cubic barium fluoride was studied in PET-OMAD-S (machine-learned potential), where its VRH Poisson's ratio equals 0.344, its longitudinal sound speed in the polycrystalline material equals 4.318 km s⁻¹, its aggregate shear-wave velocity VS equals 2.108 km s⁻¹ and its θD from the mean sound velocity equals 262.1 K. Experimentally, it has a Poisson's ratio of 0.309 (298 K, Hill average of single-crystal elastic constants), a longitudinal speed of sound of 4.342 km/s (fluorite, 298 K, Hill average, pulse superposition), a transverse speed of sound of 2.28 km/s (fluorite, polycrystal) and a Debye temperature of 282 K (from elastic constants, ultrasonic elastic constants at low temperature).